Within r2SCAN, CuAl2O4 in Fd-3m is found to have an enthalpy of formation of -2.51 eV atom⁻¹. In the lab, CuAl2O4 (Fd-3m) shows a formation enthalpy of -2.701 eV/atom (powder, DSC of the reaction with CO).
Tl₃SbO in Cm, #8 was studied in r²SCAN+rVV10, where its calculated energy gap equals 0.00 eV.
Cr₂Ta₂O₁₁ in R3̄m, #166 was studied in HSE06, where its calculated energy gap equals 3.18 eV.
Within r2SCAN, Li₂In₂W₃TeO₁₆ in P2, #3 is found to have a volume per atom of 11.6 A^3/atom.
Zn₄PSeSCl in Pc, #7 was studied in the study of doping limits (r²SCAN, against HSE06's band edges), where its p-type doping limit relative to the valence band maximum equals 1.08 eV, its depth of the n-type pinning level below the bottom of the conduction band equals 1.13 eV and its lower of the two doping limits, each measured into the gap from its band edge equals 1.08 eV.
Sr₅PbB₂N₄ in I4/mmm, #139 was studied in r²SCAN+rVV10, where its magnetic moment per atom equals 0.00 Bohr magnetons per atom.
Within r²SCAN+U, Mg₄Mo₂O₉ in C2/c, #15 is found to have a volume per atom of 10.6 A^3/atom.
ReOsPt2Ag2 in P2/m was studied in r2SCAN, where its crystallographic density Dx equals 17.61 g cm⁻³, its energy relative to competing phases equals 40 meV per atom, its energy of cohesion equals 5.53 eV atom⁻¹ and its DOS at the Fermi level equals 0.59 per eV per atom.
IrO2 in Pbcn was studied in r2SCAN, where its shear modulus of elasticity equals 106 GPa and its Young's modulus (Y) equals 280 GPa.
Within r2SCAN, KCdZn₂(BO₃)₂F (0001) in P3̄1c, #163 (same facet, different termination) is found to have a surface formation energy of 0.46 J m-2.
InWO₃ in Pm3̄m, #221 was studied in r2SCAN, where its magnetic moment per atom equals 0.00 Bohr magnetons per atom.
dolomite-type MgSn(BO₃)₂ was studied in r²SCAN+rVV10, where its volume per atom equals 9.5 A^3/atom. In the lab, it shows a volume of 9.55 Å³/atom (diffraction).
BeSiO₃ in Ibam, #72 was studied in r2SCAN, where its DOS effective mass of electrons mde equals 0.51 mₑ, its density of states effective mass of holes mdh equals 2.34 mₑ, its smallest vertical gap to the next band up among states near the conduction band edge equals 2.61 eV, its smallest principal value of the conduction-band effective mass tensor equals 0.49 mₑ, its largest principal value of the conduction-band effective mass tensor equals 0.56 mₑ and its abs(Ec↑ − Ec↓) equals 0.00 eV.
Be3ReO3N2H in Pm was studied in HSE06, where its calculated energy gap equals 1.89 eV.
Y₂O₂(CN₂) in P3̄m1, #164 was studied in r2SCAN, where its high-frequency dielectric constant ε∞ (r2SCAN) equals 3.80.
Within LDA, ordered ScSe₀.₅S₀.₅ (101̄4) in R3̄m, #166 is found to have a work function φ of 3.20 eV.
Within r2SCAN, PbCdO2 in C2/c is found to have a calculated energy gap of 1.91 eV.
Within r2SCAN, TmPt4 in Imma is found to have a bulk elastic modulus of 204 GPa.
Within r2SCAN, NiIr₂O₆ in P321, #150 is found to have a shear modulus of elasticity of 117 GPa and a Young's modulus (Y) of 303 GPa.
Ba₃Al₁₂Se₂₀ in Pmn2₁, #31 was studied in r2SCAN, where its magnetic moment per atom equals 0.00 Bohr magnetons per atom.
Within r²SCAN+rVV10, GaAsO₄ in P2/c, #13 is found to have a crystallographic density Dx of 4.45 g cm⁻³, an energy relative to competing phases of 22 meV per atom and an energy of cohesion of 4.60 eV atom⁻¹. Experimentally, GaAsO4 (hexagonal, P3121) has a density of 4.2 g/cm³.
Pd₂CuB (1 3 0) in Cmcm, #63 (slab: large) was studied in r2SCAN, where its E_ads of H₂O (r2SCAN) equals -0.49 eV, its E_ads of NH₃ (r2SCAN) equals -1.09 eV and its H₂O adsorption energy minus NH₃ adsorption energy with the r2SCAN meta-GGA functional equals 0.59 eV.
Hf₂Be₃Bi (0001) in R3̄m, #166 was studied in r²SCAN+rVV10, where its work function φ equals 4.93 eV.
Within HSE06, CrWSiO8 in C2221 is found to have a calculated energy gap of 2.61 eV.
CdGe₃Se₄ in R3m, #160 was studied in HSE06, where its calculated energy gap equals 0.00 eV.
Within HSE06, RhSnCl₅ in P2₁, #4 is found to have a calculated Eg^dir of 3.25 eV.
Within r2SCAN, TiAg₆Al₂ (1 0 9) in I4/mmm, #139 is found to have a work function φ of 4.46 eV.
Zr₂Ni₃Pd₃ in P3m1, #156 was studied in r2SCAN, where its bulk elastic modulus equals 187 GPa.
Within r2SCAN, RbBaScWO₆ (2 1 0) in F4̄3m, #216 is found to have a surface formation energy of 1.16 J m-2.
CoSi₂O₆ in C2, #5 was studied in r²SCAN+U, where its crystallographic density Dx equals 2.87 g cm⁻³.
Within r2SCAN, Hf₅Sn₂C₄ in P3̄m1, #164 is found to have an enthalpy of formation of -0.82 eV atom⁻¹.
Within r2SCAN, CaMg2N2 in P-3m1 (face: (0 0 1)) is found to have an area-weighted mean surface energy from the Wulff construction of 1.02 J m-2, a Wulff area ratio A_{hkl}/A_total for the dominant form of 78 %, a flatness of the Wulff construction of 1.18, an elongation of the equilibrium morphology of 1, a Wulff shape sphericity Ψ of 0.84 and a 5 nm particle formation energy of -0.861 eV atom⁻¹.